Computed values

Cu3Al (P-3m1), at 2 GPa; DFT-LDA; cell length a: 2.588 Å; c: 8.018 Å; crystal density: 7.770 g cm⁻³; average nearest-neighbour interatomic distance: 2.489 Å; Al-site bond length averaged over the 12 nearest neighbours: 2.555 Å
Cr6 Lu1 Si6 (P6/mmm); GGA-PBE; cell length a: 4.963 Å; c: 8.077 Å
NaZnO4 (P2/m); GGA-PBEsol; cell length a: 3.952 Å; b lattice parameter: 3.167 Å; c: 5.132 Å; crystal density: 3.942 g cm⁻³; average nearest-neighbour interatomic distance: 1.668 Å; conventional unit cell angle β: 92.16 deg
N8 Si3 Zr3 (R3), +0.5% [0001] uniaxial strain; GGA-PBE; cell length a: 9.285 Å; c: 6.780 Å; crystal density: 4.626 g cm⁻³; average nearest-neighbour interatomic distance: 1.815 Å; distance from silicon to the closest atom in its first coordination shell: 1.714 Å; longest Si bond length in the first coordination shell: 1.831 Å
marcasite-type RuP2 (Pnnm), -1.5% biaxial strain in the (100) plane; GGA-PBEsol; cell length a: 5.154 Å; b lattice parameter: 5.781 Å; c: 2.819 Å; crystal density: 6.447 g cm⁻³; average nearest-neighbour interatomic distance: 2.259 Å; distance from ruthenium to the closest atom in its first coordination shell: 2.313 Å; vs experiment: RuP2 (Pnnm): a = 5.117, b = 5.891, c = 2.871 Å (diffraction, on the paper's own axes); unstrained RuP2 (loellingite, Pnnm): density 6.256 g/cm³ (298 K)
Ge1 I6 K2 Sr1 (P4/mmm), P = 1.5 GPa; GGA-PBE; cell length a: 6.064 Å; c: 12.09 Å; crystal density: 3.736 g cm⁻³; average nearest-neighbour interatomic distance: 3.194 Å; K-site bond length averaged over the 12 nearest neighbours: 4.287 Å
Bi2FeAlO6 (Pmm2); rev-vdW-DF2 (remark: not the ground state); cell length a: 3.688 Å; b lattice parameter: 7.364 Å; c: 4.707 Å; crystal density: 7.752 g cm⁻³; average nearest-neighbour interatomic distance: 1.947 Å
Ba1 Ca1 O8 W2 (I-4), under biaxial strain of -0.5% in the (001) plane; GGA-PBEsol; cell length a: 5.418 Å; c: 11.97 Å; crystal density: 6.362 g cm⁻³; average nearest-neighbour interatomic distance: 1.918 Å; distance from tungsten to the closest atom in its first coordination shell: 1.783 Å; longest W bond length in the first coordination shell: 1.788 Å
Fe2PtPdNi4 (Pmmm), +2% biaxial strain in the (001) plane; GGA-PBEsol; cell length a: 3.683 Å; b lattice parameter: 3.700 Å; c: 7.082 Å; crystal density: 11.15 g cm⁻³; average nearest-neighbour interatomic distance: 2.553 Å; distance from iron to the closest atom in its first coordination shell: 2.550 Å
As1 Ga2 In2 Sb3 (R3m); GGA-PBE; cell length a: 4.466 Å; c: 43.81 Å; crystal density: 5.326 g cm⁻³; average nearest-neighbour interatomic distance: 2.693 Å
Mo1 N2 V1 (P4/mmm), P = 2.5 GPa; GGA-PBEsol; cell length a: 2.966 Å; c: 4.174 Å; crystal density: 7.912 g cm⁻³; average nearest-neighbour interatomic distance: 2.087 Å
Al3 As1 Ga1 P3 (Cm), under biaxial strain of +1% in the (001) plane; GGA-PBEsol; cell length a: 13.06 Å; b lattice parameter: 3.939 Å; c: 6.711 Å; crystal density: 3.116 g cm⁻³; average nearest-neighbour interatomic distance: 2.383 Å; distance from aluminum to the closest atom in its first coordination shell: 2.363 Å